Within r2SCAN+rVV10, NiSnO3 (R-3) (-1.5% uniaxial strain along [11-20]) is found to have a net magnetic moment μ of 0.4 μB/atom.
Within OFR2, Ti2Ta (Cmcm) is found to have a volume of 17 Å^3/atom.
Experimentally, GaN (P63mc) has a volume of 11.52 Å³/atom (diffraction). Within r2SCAN+rVV10, rock-salt GaN (Fm-3m) is found to have a volume of 9 Å^3/atom.
Within PBEsol, In1 La3 Mg2 (Cmmm) is found to have a formation enthalpy of -0.2 eV per atom.
Within revTPSS, Ba3InO (Pm-3m) is found to have an average DOS within approximately ±0.2 eV of the Fermi level of 0.975 states/eV per atom.
Within PET-OMAD-S (machine-learned potential), Au1 Ba1 Bi1 Ca1 (F-43m) is found to have a lowest optical phonon frequency at Γ (imaginary shown as negative) of 35.16 cm⁻¹.
Within HSE06, ordered MgS0.5Te0.5 (P3m1) (+2.25% biaxial strain in the (0001) plane) is found to have a calculated electronic band gap of 2.5 eV.
SnBrI (C2/m) (on the lattice of PbBrI) was studied in rVV10, where its lowest optical phonon frequency at Γ (imaginary shown as negative) equals 25.46 cm⁻¹.
In3Ga2Al2P7 (I-4m2) (on the lattice of In3Ga2Al2As7) was studied in HSE06 (remark: without LO-TO splitting), where its top zone-centre optical mode equals 410 cm⁻¹.
Within r²SCAN, BaSr3Au2O4I2 (Cm) is found to have a direction-averaged hole mass mh (harmonic mean) of 5.384 m₀, a maximum zone-centre phonon frequency ω_max of the modelled cell of 590.0 cm⁻¹ and an alloy formation enthalpy from the R-3m parent compounds Ba2AuO2I and Sr2AuO2I of 5.507 meV/atom.
Within r²SCAN, scandium(III) sulfide (R-3) (at 1 GPa) is found to have a relative volume change of -1.452 %.
In experiments on unstrained ZnO (P63mc), the highest zone-centre phonon is 551.7 cm⁻¹ (single crystal, 10 K, inelastic neutron scattering). wurtzite ZnO (P63mc) (-1.2% biaxial strain in the (10-10) plane) was studied in rigid-ion Morse (force field) (remark: without LO-TO splitting), where its top zone-centre optical mode equals 665 cm⁻¹.
F1 In1 Mo1 O4 (C2/m) (at 3 GPa) was studied in r²SCAN, where its calculated electronic band gap equals 4.3 eV.
Within r²SCAN, Na1 Rh1 Sn1 Zr1 (F-43m) is found to have a maximum zone-centre phonon frequency ω_max of the modelled cell of 291.8 cm⁻¹.
Within r²SCAN, Pb2 Zr1 (P2_1/m) is found to have an average DOS within approximately ±0.4 eV of the Fermi level of 0.383 states/eV per atom.
Ge3 P4 (P31c) was studied in r²SCAN, where its maximum zone-centre phonon frequency ω_max of the modelled cell equals 406.0 cm⁻¹.